Task: estimate the PBE result for YRe2SiC (Cmcm).
Answer: N(E) within ~0.2 eV of EF 0.421 states/eV per atom

Q: What does PBE give for rock-salt YS?
A: The N(E) within ~0.2 eV of EF is 0.461 states/eV per atom, the ⟨vF⟩ is 8.624 10⁵ m/s, the Hill-averaged shear modulus GH is 44.73 GPa, the E_VRH is 115.9 GPa, the elastic constant C11 is 232.2 GPa and the elastic constant C12 is 25.78 GPa.
Experiment gives it a shear modulus of 48.88 GPa (single crystal, isotropic average of ultrasonic single-crystal elastic constants), a Young's modulus of 125.5 GPa (single crystal, isotropic average of ultrasonic single-crystal elastic constants), a C11 of 250 GPa and a C12 of 20 GPa.